{"formula": "Al3VZr2", "sg": "R-3m", "xc": "r2SCAN", "lattice constant a [Å]": 5.309, "lattice constant c [Å]": 13.06, "density [g/cm³]": 4.912, "mean distance to the nearest neighbour [Å]": 2.802, "shortest distance from V to its first shell of neighbours [Å]": 2.662, "longest distance from V to its first shell of neighbours [Å]": 2.662}
{"formula": "CdZn3Mg2Se2Te4", "sg": "C2", "xc": "r2SCAN", "lattice constant a [Å]": 6.157, "lattice constant b [Å]": 18.36, "lattice constant c [Å]": 6.158, "density [g/cm³]": 4.893, "mean distance to the nearest neighbour [Å]": 2.610, "β of the conventional cell [°]": 90.36}
{"formula": "ordered In0.2Sc0.2Al0.6N", "sg": "R3m", "case": "uniaxially strained by +1.2% along [0001]", "xc": "r2SCAN", "lattice constant a [Å]": 3.234, "lattice constant c [Å]": 40.69, "density [g/cm³]": 4.200, "mean distance to the nearest neighbour [Å]": 1.949, "shortest distance from Sc to its first shell of neighbours [Å]": 2.035, "longest distance from Sc to its first shell of neighbours [Å]": 2.152}
{"formula": "PtRuO4", "sg": "Cmmm", "case": "-1.2% isotropic strain within the (001) plane", "xc": "r2SCAN", "lattice constant a [Å]": 6.306, "lattice constant b [Å]": 6.315, "lattice constant c [Å]": 3.160, "density [g/cm³]": 9.505, "mean distance to the nearest neighbour [Å]": 1.948, "shortest distance from Ru to its first shell of neighbours [Å]": 1.926}
{"formula": "Cu2GeTe3", "sg": "Imm2", "case": "-0.75% uniaxial strain along [001]", "xc": "r2SCAN", "lattice constant a [Å]": 4.304, "lattice constant b [Å]": 12.67, "lattice constant c [Å]": 5.887, "density [g/cm³]": 6.024, "mean distance to the nearest neighbour [Å]": 2.565, "shortest distance from Ge to its first shell of neighbours [Å]": 2.614, "experiment": "Cu2GeTe3 (Imm2): a = 4.212 Å (X-ray powder diffraction, on the paper's own axes); unstrained Cu2GeTe3 (phase not stated): density 5.95 g/cm³ (300 K)"}
{"formula": "Si4C3Ge", "sg": "I-42m", "xc": "HSE06", "lattice constant a [Å]": 4.657, "lattice constant c [Å]": 9.197, "density [g/cm³]": 3.680, "mean distance to the nearest neighbour [Å]": 1.963, "shortest distance from Ge to its first shell of neighbours [Å]": 2.238, "longest distance from Ge to its first shell of neighbours [Å]": 2.238}
{"formula": "ordered WS1.5Te0.5", "sg": "P3m1", "case": "uniaxially strained by -1% along [11-20]", "xc": "r2SCAN+D3(BJ)", "lattice constant a [Å]": 3.247, "lattice constant c [Å]": 12.86, "density [g/cm³]": 8.417, "mean distance to the nearest neighbour [Å]": 2.458, "shortest distance from S to its first shell of neighbours [Å]": 2.401, "longest distance from S to its first shell of neighbours [Å]": 2.427}
{"formula": "H2P2ZrO6", "sg": "P-3m1", "xc": "HSE06+D3", "lattice constant a [Å]": 5.443, "density [g/cm³]": 2.946, "mean distance to the nearest neighbour [Å]": 1.520, "mean distance from P to its 4 nearest neighbours [Å]": 1.484, "experiment": "a = 5.418, c = 5.579 Å (diffraction)"}
{"formula": "NiCu2Co", "sg": "C2/m", "xc": "PBEsol", "lattice constant a [Å]": 4.275, "lattice constant b [Å]": 2.467, "lattice constant c [Å]": 8.327, "density [g/cm³]": 9.392, "mean distance to the nearest neighbour [Å]": 2.467, "mean distance from Ni to its 12 nearest neighbours [Å]": 2.477}
{"formula": "CaLaZnNbO6", "sg": "P1", "xc": "PBEsol", "lattice constant a [Å]": 5.556, "lattice constant b [Å]": 5.579, "lattice constant c [Å]": 5.580, "density [g/cm³]": 5.859, "mean distance to the nearest neighbour [Å]": 2.053}
{"formula": "Sr3Sc2O5S", "sg": "P4/mmm", "case": "+2.25% biaxial strain in the (001) plane", "xc": "r2SCAN", "lattice constant a [Å]": 4.160, "lattice constant c [Å]": 10.59, "density [g/cm³]": 4.210, "mean distance to the nearest neighbour [Å]": 2.328, "shortest distance from S to its first shell of neighbours [Å]": 3.332, "longest distance from S to its first shell of neighbours [Å]": 4.160}
{"formula": "Pd2Cd5Au", "sg": "Cmmm", "xc": "r2SCAN", "lattice constant a [Å]": 6.056, "lattice constant b [Å]": 7.859, "lattice constant c [Å]": 6.103, "density [g/cm³]": 11.11, "mean distance to the nearest neighbour [Å]": 2.904}
{"formula": "ScYN2", "sg": "Pmmn", "xc": "r2SCAN", "lattice constant a [Å]": 3.318, "lattice constant b [Å]": 4.735, "lattice constant c [Å]": 6.663, "density [g/cm³]": 5.136, "mean distance to the nearest neighbour [Å]": 2.305, "shortest distance from Sc to its first shell of neighbours [Å]": 2.267}
{"formula": "ordered Ge0.5Si0.5S2", "sg": "I-4", "xc": "r2SCAN", "lattice constant a [Å]": 5.607, "lattice constant c [Å]": 8.849, "density [g/cm³]": 2.733, "mean distance to the nearest neighbour [Å]": 2.148}
{"formula": "wurtzite SiGe", "sg": "P63mc", "case": "+1.2% biaxial strain in the (0001) plane", "xc": "r2SCAN", "lattice constant a [Å]": 3.950, "lattice constant c [Å]": 6.434, "density [g/cm³]": 3.847, "mean distance to the nearest neighbour [Å]": 2.417, "shortest distance from Ge to its first shell of neighbours [Å]": 2.417, "longest distance from Ge to its first shell of neighbours [Å]": 2.417}
{"formula": "CdSiN2", "sg": "I-42d", "case": "-2.4% isotropic strain within the (001) plane", "xc": "r2SCAN", "lattice constant a [Å]": 4.686, "lattice constant c [Å]": 8.427, "density [g/cm³]": 6.048, "mean distance to the nearest neighbour [Å]": 1.868, "shortest distance from Cd to its first shell of neighbours [Å]": 2.247, "longest distance from Cd to its first shell of neighbours [Å]": 2.247}
{"formula": "Y2GeS", "sg": "R-3m", "xc": "PBEsol", "lattice constant a [Å]": 3.984, "lattice constant c [Å]": 19.66, "density [g/cm³]": 5.207, "mean distance to the nearest neighbour [Å]": 2.820}
{"formula": "ordered Hg0.5Zn0.5Se0.5Te0.5", "sg": "R3m", "xc": "PBEsol", "lattice constant a [Å]": 4.285, "lattice constant c [Å]": 21.32, "density [g/cm³]": 6.943, "mean distance to the nearest neighbour [Å]": 2.590}
{"formula": "ordered WS0.75Se1.25", "sg": "P3m1", "case": "-1.2% isotropic strain within the (0001) plane", "xc": "r2SCAN+D3(BJ)", "lattice constant a [Å]": 3.208, "lattice constant c [Å]": 25.78, "density [g/cm³]": 8.864, "mean distance to the nearest neighbour [Å]": 2.461, "shortest distance from Se to its first shell of neighbours [Å]": 2.512, "longest distance from Se to its first shell of neighbours [Å]": 2.518}
{"formula": "Mg2OS", "sg": "Pmmn", "xc": "r2SCAN", "lattice constant a [Å]": 3.519, "lattice constant b [Å]": 3.986, "lattice constant c [Å]": 7.856, "density [g/cm³]": 2.913, "mean distance to the nearest neighbour [Å]": 2.144, "shortest distance from S to its first shell of neighbours [Å]": 2.539}
{"formula": "Pb2MgS2Se", "sg": "I4/mmm", "case": "P = 2 GPa", "xc": "PBEsol", "lattice constant a [Å]": 4.051, "lattice constant c [Å]": 17.05, "density [g/cm³]": 6.906, "mean distance to the nearest neighbour [Å]": 2.702, "shortest distance from Mg to its first shell of neighbours [Å]": 2.549, "longest distance from Mg to its first shell of neighbours [Å]": 2.864}
{"formula": "molybdenum diarsenide", "sg": "C2/m", "case": "starting from the C2/m structure", "xc": "r2SCAN", "lattice constant a [Å]": 9.072, "lattice constant b [Å]": 3.327, "lattice constant c [Å]": 7.745, "density [g/cm³]": 8.014, "mean distance to the nearest neighbour [Å]": 2.545, "β of the conventional cell [°]": 119.4, "experiment": "a = 9.07, b = 3.3, c = 7.73 Å (powder, X-ray diffraction, on the paper's own axes)"}
{"formula": "CdFCl", "sg": "R-3m", "xc": "r2SCAN+D3(BJ)", "lattice constant a [Å]": 3.837, "lattice constant c [Å]": 26.61, "density [g/cm³]": 4.899, "mean distance to the nearest neighbour [Å]": 2.404, "mean distance from Cd to its 7 nearest neighbours [Å]": 2.463}
{"formula": "Ag3As11", "sg": "Cm", "case": "+2% isotropic strain within the (001) plane", "xc": "HSE06", "lattice constant a [Å]": 14.49, "lattice constant b [Å]": 8.325, "lattice constant c [Å]": 7.012, "density [g/cm³]": 5.249, "mean distance to the nearest neighbour [Å]": 2.479, "shortest distance from Ag to its first shell of neighbours [Å]": 2.618}